BaAs2 (space group P2_1/m)
functional: PBEsol
volume: 27.7 Å³ per atom
experiment: BaAs2 (Pc): volume 28.99 Å³/atom (diffraction)

Au2HfCl2Br4 (space group C2/m)
functional: DD-r²SCANH
theoretical minimum direct energy gap: 3.861 eV